First-principles data

Calculations on MgSc2Pd3 in P4/mmm, tetragonal with DFT-LDA yield a density of electronic states g(E) within roughly 0.2 eV on either side of the Fermi level of 0.522 states/eV per atom.
With vdW-DF-cx, we obtain for MnGa in Cmcm, orthorhombic a net magnetic moment μ of 1.23 μB per atom.
With HSE06+BSE, we obtain for indium disilicate (In2Si2O7) in C2/m, monoclinic (+2% uniaxial deformation along [001]) a n_BSE(589 nm) of 1.888.
With DFT (PBEsol), we obtain for TaNbPd in P4/nmm, tetragonal a frequency of the lowest Γ-point optical mode (negative values denote imaginary frequencies) of 78.49 cm⁻¹, a phonon-limited in-plane resistivity ρab at room temperature of 15.81 micro-ohm cm, a phonon-limited electrical resistivity ρc at room temperature of 32.91 micro-ohm cm, a dimensionless electron–phonon coupling λel-ph of 0.440 and an average distance an electron travels between collisions at room temperature of 5.860 nm.
Calculations on vanadium monoselenide (VSe) in P63/mmc, hexagonal (-2% uniaxial deformation along [0001]) with PBEsol+DMFT (remark: not the ground state) yield a largest persistent d-electron local moment in the paramagnet of 2.933 μ_B and a maximum short-time (τ = 0) d-shell moment of 3.088 μ_B.
With WC, we obtain for BaV2F6 in P-31m, trigonal (remark: not the ground state) an enthalpy of formation of -2.86 eV/atom.
Calculations on MgTa2C in P63/mmc, hexagonal with r²SCAN-L yield a density of electronic states g(E) within roughly 0.2 eV on either side of the Fermi level of 0.349 states/eV per atom.
Calculations on KRbTe in F-43m, cubic with r2SCAN meta-GGA yield a CBM effective mass of 0.32 m0.
With MACE-MPA-0 (machine-learned potential), we obtain for Ba2Cu2HfS5 in C2/m, monoclinic an enthalpy of formation of -1.43 eV/atom.
With PBEsol+D3(BJ), we obtain for Mg2SiO4 in Fd-3m (-1.5% uniaxial strain along [111]) a volume per atom of 9.2 Å³ per atom. Experimentally, unstrained Mg2SiO4 (Fd-3m) has a volume of 9.36 Å³/atom (diffraction).
Calculations on AlB3N3P in R3m, rhombohedral with HSE06 hybrid DFT (remark: without LO-TO splitting) yield a highest Γ-point phonon frequency of 1176 cm⁻¹.
With DFT (PBEsol), we obtain for InAl3AsSb3 in R3m, rhombohedral an elastic constant C13 of 29.63 GPa, an elastic constant C33 of 103.2 GPa, an elastic constant C44 of 24.87 GPa, a Poisson's ratio (Voigt–Reuss–Hill average) of 0.277, a Vickers hardness (empirical model) of 4.273 GPa and a vL (polycrystal) of 4.481 km/s.
With MS2, we obtain for HfRu2Al in R-3m, rhombohedral a density of electronic states g(E) within roughly 0.4 eV on either side of the Fermi level of 0.789 states/eV per atom.
With DFT (PBEsol), we obtain for chalcopyrite zinc germanium arsenide a volume per atom of 22.4 Å³ per atom. Experiment gives it a volume of 22.40 Å³/atom (diffraction).
Calculations on CaHgSe2 in R-3m, rhombohedral with SevenNet-l3i5 (machine-learned potential) yield a frequency of the lowest Γ-point optical mode (negative values denote imaginary frequencies) of 44.05 cm⁻¹.
Calculations on Ti2GeO in R3m, rhombohedral with MACE-MPA-0 (machine-learned potential) (remark: doubtful: it relaxed to a cell whose proportions differ from the given one's by over 8%) yield a volume per atom of 12.7 Å³ per atom.
Calculations on GaSc3SeTe5 in Pm, monoclinic with r²SCAN+rVV10 yield an enthalpy of formation of -1.20 eV/atom.
Calculations on HfSH2 in R3m (on the lattice of HfSeH2) with r2SCAN meta-GGA (remark: without LO-TO splitting) yield a highest Γ-point phonon frequency of 1382 cm⁻¹.
With r2SCAN meta-GGA, we obtain for MgCd4Te5 in I-4m2, tetragonal a computed lowest direct bandgap of 1.466 eV.
Calculations on MgCd2HgS4 in P3m1, trigonal with r²SCAN-L yield an enthalpy of formation of -0.82 eV/atom.
Calculations on InGaBP3 in P63mc (-1% biaxial strain in the (0001) plane) with PET-OMAD-S (machine-learned potential) yield a strain energy of 1.957 meV atom⁻¹ and an avg. in-plane stress (+ = tension) of -1.694 GPa.
Calculations on K2SnCd2Te4 in C2/m, monoclinic with DFT (PBEsol) yield a CBM effective mass of 0.26 m0.
With optB88-vdW, we obtain for Pb3Sn2SeTe4 in I4mm (remark: doubtful: it includes the strain energy of another functional's geometry) an enthalpy of formation of -0.40 eV/atom.
Calculations on Sr2IrH5 in I4mm, tetragonal (+3.6% uniaxial deformation along [001], cell otherwise fixed) with DD-RSH-CAM yield a computed lowest direct bandgap of 1.720 eV.